Computed values

PBEsol predicts that Sc<sub>6</sub>IrCo<sub>5</sub> [Cmmm, #65] (uniaxial [001] strain of +4.5%) has a lattice parameter a of 4.315 Å, a unit-cell parameter b of 12.94 Å, a lattice parameter c of 6.464 Å, a theoretical density of 6.965 g cm⁻³, a mean NN distance of 2.675 Å and a shortest Sc nearest-neighbour distance of 2.669 Å. r2SCAN+D3(BJ) predicts that C<sub>4</sub>H<sub>20</sub>B<sub>4</sub>Br<sub>2</sub>N<sub>2</sub>O<sub>6</sub> [P-1, #2] (under an applied pressure of 3 GPa) has a lattice parameter a of 4.775 Å, a unit-cell parameter b of 8.502 Å, a lattice parameter c of 8.729 Å, a theoretical density of 2.102 g cm⁻³, a mean NN distance of 1.156 Å and a mean distance d<sub>avg</sub> of the 3 nearest atoms from the Br site of 2.255 Å. HSE06 gives ordered Mg<sub>0.5</sub>Cd<sub>0.5</sub>S [Pmc2<sub>1</sub>, #26] a lattice parameter a of 4.099 Å, a unit-cell parameter b of 7.077 Å, a lattice parameter c of 6.632 Å, a theoretical density of 3.467 g cm⁻³ and a mean NN distance of 2.473 Å. r2SCAN predicts that AlMo<sub>5</sub> [Cmmm, #65] (+1.5% equibiaxial strain in (010)) has a lattice parameter a of 4.494 Å, a unit-cell parameter b of 9.270 Å, a lattice parameter c of 4.525 Å, a theoretical density of 8.927 g cm⁻³, a mean NN distance of 2.692 Å and a shortest Mo nearest-neighbour distance of 2.643 Å. r2SCAN gives Nb5Ag [Cmmm] a lattice parameter a of 4.685 Å, a unit-cell parameter b of 13.53 Å, a lattice parameter c of 3.371 Å, a theoretical density of 8.899 g cm⁻³, a mean NN distance of 2.795 Å and a shortest Ag nearest-neighbour distance of 2.886 Å. PBEsol gives Yb<sub>2</sub>Co<sub>3</sub>NiSi<sub>4</sub> [C222, #21] a lattice parameter a of 5.385 Å, a unit-cell parameter b of 9.724 Å, a lattice parameter c of 5.383 Å, a theoretical density of 8.175 g cm⁻³ and a mean NN distance of 2.382 Å. r2SCAN predicts that A15 V<sub>3</sub>Sn [Pm-3n, #223] (uniaxial [111] strain of -3.6%) has a lattice parameter a of 4.931 Å, a theoretical density of 7.535 g cm⁻³, a mean NN distance of 2.541 Å, a shortest V nearest-neighbour distance of 2.469 Å, a maximum distance from V to its first-shell neighbors of 3.177 Å and an average strain perpendicular to the loading direction of 1.633 %. When unstrained V3Sn (Pm-3n) is measured, a = 4.98 Å (diffraction). HSE06 predicts that rhombohedral BiAlO<sub>3</sub> has a lattice parameter a of 5.365 Å, a lattice parameter c of 13.36 Å, a theoretical density of 8.495 g cm⁻³, a mean NN distance of 1.947 Å, a shortest Bi nearest-neighbour distance of 2.265 Å and a maximum distance from Bi to its first-shell neighbors of 2.550 Å. In experiments on BiAlO3 (R3c), a = 5.375, c = 13.391 Å (powder) and the density is 8.201 g/cm³ (perovskite, from unit-cell volume). r2SCAN predicts that ScCrB4 [Cmmm] has a lattice parameter a of 7.097 Å, a unit-cell parameter b of 9.118 Å, a lattice parameter c of 3.307 Å, a theoretical density of 4.351 g cm⁻³ and a mean NN distance of 1.931 Å. PBEsol predicts that PuGe<sub>3</sub> [P4/mmm, #123] has a lattice parameter a of 4.194 Å, a lattice parameter c of 4.130 Å, a theoretical density of 10.56 g cm⁻³ and a mean NN distance of 2.943 Å. When PuGe3 (AuCu3 type, Pm-3m) is measured, the density is 10.07 g/cm³ (X-ray). r2SCAN predicts that Sc<sub>4</sub>In<sub>3</sub>N<sub>7</sub> [I4/mmm, #139] (-0.5% equibiaxial strain in (001)) has a lattice parameter a of 3.219 Å, a lattice parameter c of 32.26 Å, a theoretical density of 6.184 g cm⁻³, a mean NN distance of 2.241 Å, a shortest Sc nearest-neighbour distance of 2.215 Å and a maximum distance from Sc to its first-shell neighbors of 2.311 Å. HSE06 predicts that CdHgZn<sub>8</sub>Se<sub>6</sub>Te<sub>4</sub> [C2, #5] has a lattice parameter a of 5.955 Å, a unit-cell parameter b of 29.93 Å, a lattice parameter c of 5.951 Å, a theoretical density of 5.699 g cm⁻³, a mean NN distance of 2.543 Å and a conventional unit cell angle β of 90.24 deg. HSE06 predicts that Cs<sub>2</sub>SiS<sub>3</sub> [C2/m, #12] (uniaxial [100] strain of +2%) has a lattice parameter a of 14.22 Å, a unit-cell parameter b of 7.205 Å, a lattice parameter c of 10.18 Å, a theoretical density of 3.105 g cm⁻³, a mean NN distance of 2.576 Å and a shortest S nearest-neighbour distance of 2.073 Å. r2SCAN gives CaCu<sub>2</sub>O<sub>3</sub> [Pmmn, #59] (uniaxial [100] strain of -1.5%) a lattice parameter a of 4.013 Å, a unit-cell parameter b of 10.31 Å, a lattice parameter c of 3.520 Å, a theoretical density of 4.906 g cm⁻³, a mean NN distance of 1.932 Å and a shortest Cu nearest-neighbour distance of 1.861 Å. As measured, CaCu2O3 (orthorhombic buckled two-leg ladder, Pmmn) has a = 9.949 Å (10 K, Pmmn setting, neutron powder diffraction, on the paper's own axes). r2SCAN predicts that Hf5Zr3Pt2Cu2 [Cm] has a lattice parameter a of 9.115 Å, a unit-cell parameter b of 9.125 Å, a lattice parameter c of 5.995 Å, a theoretical density of 12.12 g cm⁻³, a mean NN distance of 2.837 Å and a conventional unit cell angle β of 112.4 deg. PBEsol predicts that ZrMnIr [Imma, #74] has a lattice parameter a of 4.863 Å, a unit-cell parameter b of 5.305 Å, a lattice parameter c of 7.185 Å, a theoretical density of 12.12 g cm⁻³, a mean NN distance of 2.626 Å and a shortest Ir nearest-neighbour distance of 2.542 Å. r2SCAN+D3(BJ) gives NbS<sub>2</sub> [R-3m, #166] (uniaxial [1-100] strain of +1.5%) a lattice parameter a of 3.405 Å, a lattice parameter c of 18.09 Å, a theoretical density of 4.348 g cm⁻³, a mean NN distance of 2.474 Å, a shortest S nearest-neighbour distance of 2.474 Å and a maximum distance from S to its first-shell neighbors of 2.481 Å. Measurements on unstrained NbS2 (rhombohedral, R3m) find a density of 4.4 g/cm³ (298 K). HSE06 predicts that BaInGaO4 [Imma] has a lattice parameter a of 6.401 Å, a unit-cell parameter b of 6.803 Å, a lattice parameter c of 9.391 Å, a theoretical density of 6.268 g cm⁻³ and a mean NN distance of 2.128 Å. PBEsol gives ordered Sn<sub>0.8</sub>Ge<sub>0.2</sub>Te [I4, #79] a lattice parameter a of 9.808 Å, a lattice parameter c of 6.239 Å, a theoretical density of 6.560 g cm⁻³ and a mean NN distance of 2.984 Å. r2SCAN predicts that ordered In<sub>0.5</sub>Ga<sub>0.5</sub>P [P3m1, #156] (-4.5% equibiaxial strain in (0001)) has a lattice parameter a of 3.820 Å, a lattice parameter c of 20.28 Å, a theoretical density of 4.792 g cm⁻³, a mean NN distance of 2.381 Å, a shortest Ga nearest-neighbour distance of 2.341 Å and a maximum distance from Ga to its first-shell neighbors of 2.361 Å. HSE06 gives Sr2LuBiO6 [C2/m] (+0.8% biaxial strain in the (010) plane) a lattice parameter a of 10.26 Å, a unit-cell parameter b of 5.884 Å, a lattice parameter c of 5.975 Å, a theoretical density of 7.380 g cm⁻³, a mean NN distance of 2.189 Å and a shortest Lu nearest-neighbour distance of 2.198 Å. PBEsol predicts that TaZn<sub>7</sub> [Fm-3m, #225] has a lattice parameter a of 7.762 Å, a theoretical density of 9.070 g cm⁻³ and a mean NN distance of 2.744 Å. PBEsol gives MnPd<sub>3</sub>Zn<sub>4</sub> [P4/mmm, #123] a lattice parameter a of 3.053 Å, a lattice parameter c of 11.61 Å, a theoretical density of 9.751 g cm⁻³, a mean NN distance of 2.596 Å, a shortest Mn nearest-neighbour distance of 2.574 Å and a maximum distance from Mn to its first-shell neighbors of 3.053 Å. r2SCAN gives La<sub>4</sub>BiS<sub>7</sub> [P-4m2, #115] (under an applied pressure of 2 GPa) a lattice parameter a of 4.081 Å, a lattice parameter c of 17.01 Å, a theoretical density of 5.798 g cm⁻³, a mean NN distance of 2.892 Å, a shortest Bi nearest-neighbour distance of 2.885 Å and a maximum distance from Bi to its first-shell neighbors of 2.885 Å.